When Li2TlLaO4 (I-42m) is calculated with a search for the first decomposition (r²SCAN), in part estimated by learned potentials, the mass loss as O$_2$ in the first decomposition step is 1.5 %.

We ran DFT-PBE on ZrBr (R$\bar{3}$m) and found that its theoretical density is 5.02 g/cm3, its decomposition energy (negative if stable) is -29 meV/atom, its atomization energy per atom is 4.80 eV/atom and its DOS at E$_F$ is 0.19 per eV per atom.

We ran DFT-r2SCAN on BaPdH$_3$ (Pm$\bar{3}$m) and found that its calculated band gap is 0.0 eV.

When ordered Cs$_{0.5}$Li$_{1.5}$S (C2/m) is calculated with DFT-HSE06, the calculated min. direct gap is 4.21 eV.

We ran DFT-r2SCAN on Na5Sc3Mo2Te10 (C2/m) and found that its total magnetic moment per atom is 0.0 Bohr magnetons per atom.

When ZrWO$_4$F$_2$ (P1) is calculated with DFT-r2SCAN, the calculated min. direct gap is 3.37 eV.

We ran DFT-r2SCAN on CrFeAs (Pnma) and found that its maximum magnetic moment on an individual atom is 3.42 μB, its magnetization is 0.27 T, its magnitude of the spin polarization at the Fermi level is 95 % and its energy of the lowest non-ferromagnetic order relative to the ferromagnetic state is -41.1 meV per magnetic atom. Measurements on CrFeAs (P-62m) find an ordered moment of 0.89 μB (single crystal, for Cr, 2.5 K, single-crystal neutron diffraction).

When CaZn$_2$N$_2$ (P$\bar{3}$m1) is calculated with DFT-r2SCAN, the high-frequency dielectric constant ε$_∞$ (r2SCAN) is 7.01.

When BiNiReO$_6$ (P312) is calculated with r²SCAN+U, the theoretical density is 8.05 g/cm3 and the decomposition energy (negative if stable) is 74 meV/atom.

We ran DFT-PBE on ScPtSi (Pnma) and found that its E$_f$ is -1.2 eV/atom.

We ran DFT-PBE on MgS$_2$O$_7$ (P$\bar{1}$) and found that its E$_f$ is -1.6 eV/atom.

We ran r²SCAN+rVV10 on Tl$_3$SbTeSe$_2$ (Cm) and found that its average volume per atom is 32 Å^3/atom.

We ran r²SCAN+rVV10 on InSiSe$_3$ (C2/m) and found that its theoretical density is 5.02 g/cm3, its decomposition energy (negative if stable) is -52 meV/atom and its atomization energy per atom is 3.73 eV/atom.

When Ti$_3$Co$_4$Si$_4$ (Immm) is calculated with DFT-PBE, the theoretical density is 5.77 g/cm3, the atomization energy per atom is 5.66 eV/atom and the DOS at E$_F$ is 0.80 per eV per atom.

When Y$_6$CoI$_{11}$ (P$\bar{1}$) is calculated with r²SCAN+U+rVV10, the theoretical density is 4.92 g/cm3.

When FrCsSe$_2$ (Imm2) is calculated with DFT-HSE06, the calculated min. direct gap is 2.39 eV.

When W$_2$Cr$_7$Os$_3$C$_8$ (P$\bar{6}$m2) is calculated with DFT-r2SCAN, the modulus of rigidity is 239 GPa and the E-modulus is 590 GPa.

We ran r²SCAN+D4 on Pt$_5$C$_2$O$_2$Cl$_{10}$ (P1) and found that its average volume per atom is 23 Å^3/atom.

When KBiTi$_2$O$_6$ (P4/mmm) is calculated with r²SCAN+U, the theoretical density is 6.16 g/cm3 and the decomposition energy (negative if stable) is 43 meV/atom. Experiment gives K0.5Bi0.5TiO3 (alloy, tetragonal, P4mm) a density of 5.77 g/cm³ (ceramic, 298 K, X-ray density, powder XRD Rietveld).

We ran DFT-HSE06 on ordered Mg$_{0.25}$Zn$_{0.75}$Te (I$\bar{4}$2m) and found that its calculated min. direct gap is 2.46 eV. When Mg0.25Zn0.75Te (alloy, F-43m) is measured, the band gap is 2.4 eV (UV-vis-NIR transmittance).

We ran DFT-r2SCAN on RaOs$_2$O$_6$ (P$\bar{3}$1m) and found that its E$_f$ is -1.6 eV/atom.

We ran DFT-r2SCAN on Rb$_2$PtF$_6$ (P$\bar{3}$m1) and found that its modulus of rigidity is 15 GPa and its E-modulus is 38 GPa.

When Zr$_3$Cd$_2$B$_4$ (P$\bar{3}$m1) is calculated with DFT-r2SCAN, the theoretical density is 7.04 g/cm3, the decomposition energy (negative if stable) is 19 meV/atom, the atomization energy per atom is 5.62 eV/atom and the DOS at E$_F$ is 0.22 per eV per atom.

When AgBiTe2 (P212121) is calculated with r²SCAN+rVV10, the modulus of rigidity is 16 GPa and the E-modulus is 43 GPa.